Task: estimate the r2SCAN+rVV10 result for CuInSe2 (space group P3m1).
Answer: absorptance averaged over the solar spectrum in the opaque limit 71 %, luminous transmittance T_lum for a 10 nm thin film 46 %, hyperbolic spectral bandwidth Δ(ħω) 0.00 eV and average interband ε₂ between 800 and 2500 nm 2.7

Q: What does r2SCAN give for CaRuIrP2 (space group P3221, no. 154)?
A: The 400–700 nm absorption cross section per volume of a sphere in water in the small-particle limit is 12 μm²/μm³ and the 700–1350 nm absorption cross section per volume of a sphere in water in the small-particle limit is 4.4 μm²/μm³.

Q: What does r2SCAN give for RuP4 (space group C2/c, no. 15)?
A: The hole effective mass along [001] is 0.28 mₑ, the effective mass of holes in the b direction is 0.88 mₑ and the hole effective mass along the a axis is 1.0 mₑ.

Task: estimate the r2SCAN+rVV10 result for K4HCl3 (space group Cmmm, no. 65).
Answer: average Bader charge of K 0.83 e, average Bader charge of H -0.79 e and average Bader charge of Cl -0.85 e

Experimentally, MoTe2 (2H, P63/mmc) has a band gap of 0.88 eV (300 K, infrared measurement at ambient conditions). Experimentally, MoTe2 (P63/mmc) has a smallest direct gap of 1.06 eV (roughly, as the A exciton's energy, at an unstated temperature, by spectroscopic ellipsometry, on exfoliated multilayer flakes).
Q: What does HSE06 give for MoTe2 (space group Cmce, no. 64)?
A: The calculated smallest direct gap is 1.45 eV, the calculated band-gap energy (incl. SOC) is 1.22 eV and the calculated minimum direct band gap with spin-orbit coupling is 1.24 eV.

Q: What does r2SCAN give for BaAu11Ga (space group C2/m, no. 12)?
A: The atomic volume is 19.6 Å^3/atom.

Q: What does r2SCAN+rVV10 give for PtTe2Br (space group C2/m, no. 12)?
A: The ε_1 at 633 nm is 11 and the ε″(633 nm) is 17.

Task: estimate the r2SCAN result for Ti3TaSn2 (space group Cmmm, no. 65).
Answer: formation energy -0.31 eV/atom

Q: What does r2SCAN give for Sc4GaAsTe2 (space group P2/m, no. 10)?
A: The number of electrons in occupied 3d states per Sc atom is 1.8, the centroid of the occupied Sc 3d PDOS (E_F = 0) is -2.25 eV, the number of electrons in occupied 4s states per Ga atom is 1.3, the centroid of the occupied Ga 4s PDOS (E_F = 0) is -6.07 eV, the number of electrons in occupied 4p states per Ga atom is 2.7 and the centroid of the occupied Ga 4p PDOS (E_F = 0) is -1.27 eV.

Task: estimate the r2SCAN result for PaGeO4F (space group C2/m, no. 12).
Answer: average electron effective mass 39.00 mₑ

Task: estimate the r2SCAN+U+rVV10 result for CaPbMnBr6 (space group P-31c, no. 163).
Answer: magnitude of the Br quadrupole coupling constant 119 MHz and max. NQR freq. (Br) 67.4 MHz

Task: estimate the r2SCAN result for LaTiAsO (space group P4/nmm, no. 129).
Answer: 400–700 nm absorption cross section per volume of a sphere in water in the small-particle limit 9.3 μm²/μm³ and 700–1350 nm absorption cross section per volume of a sphere in water in the small-particle limit 11 μm²/μm³

Q: What does r2SCAN give for YZrFe4 (space group F-43m, no. 216)?
A: The N_4d(E_F) of Y in states/(eV·Y atom) is 0.18, the N_4d(E_F) of Zr in states/(eV·Zr atom) is 0.23 and the N_3d(E_F) of Fe in states/(eV·Fe atom) is 0.26.

Task: estimate the r2SCAN shifted to the HSE06 gap result for NaSr2TcH6 (space group Fm-3m).
Answer: refractive index in the long-wavelength limit 2.16, high-frequency dielectric constant ε_∞ 4.68, real refractive index (589 nm) 2.27, Abbe value 14, lowest photon energy with direct absorption coefficient α_dir ≥ 1 μm⁻¹ 3.16 eV and calculated offset of the absorption onset above the band gap 0.41 eV

Q: What does r2SCAN give for Sr9Cu2Zn4O14 (space group C2/m, no. 12)?
A: The compression modulus is 93 GPa.

Q: What does r2SCAN give for FeNi2 (space group Cm)?
A: The plasma energy is 6.13 eV, the √⟨v_F²⟩ is 4.51 ×10⁵ m/s, the ρ_0 × λ is 8.47 ×10⁻¹⁶ Ω m², the lowest plasma frequency ω_p is 5.47 eV, the highest plasma frequency ω_p in any direction is 6.92 eV and the ρλ product along the best axis is 5.74 ×10⁻¹⁶ Ω m².